## ordered Sb2Te0.5Se2.5 in R-3m, no. 166
r2SCAN+rVV10 results
density: 5.97 g/cm^3
E_coh: 2.95 eV atom⁻¹

## Li2Nb3O6H in P-6m2, no. 187
HSE06 results
theoretical Eg^dir: 2.32 eV

## Mn2C(210) surface in Pnnm, no. 58
r2SCAN results
work function φ: 4.15 eV

## In3SbSe3 in Pm, no. 6
r2SCAN+rVV10 results
B0: 24 GPa

## claudetite II (As2O3) in P2_1/c, no. 14
r2SCAN, of the electrons alone, at long wavelengths results
index of refraction: 1.890
Δn: 0.124
experiment: refractive index 1.92 (claudetite), size of the birefringence 0.14 (claudetite, greatest minus least index)

## BaRuO3 in Pn-3, no. 201
r2SCAN results
net magnetization: 0.00 Bohr magnetons per atom
experiment: BaRuO3 (3C cubic perovskite, Pm-3m): saturation moment per atom 0.16 μB

## Ba3PtO4 in Pmm2, no. 25
HSE06 results
theoretical band-gap energy: 1.58 eV

## HfAl in P4/mmm, no. 123
r2SCAN results
B0: 118 GPa

## Ca2WO5 in P2_1/c, no. 14
r2SCAN results
density: 5.56 g/cm^3
energy relative to competing phases: 41 meV per atom
E_coh: 6.25 eV atom⁻¹

## Sr2CeZrO6 in R3, no. 146
derived from HSE06, and from the study of self-trapping (r2SCAN, with the carrier's self-interaction removed), with any spin-orbit correction results
theoretical self-trapped electron level above the VBM (any SOC correction included in the gap): 2.48 eV

## CuAgAl(210) surface in P4/nmm, no. 129
r2SCAN results
work function φ: 4.28 eV

## Hf3SiO8 in P-43m
HSE06 results
theoretical band-gap energy: 6.03 eV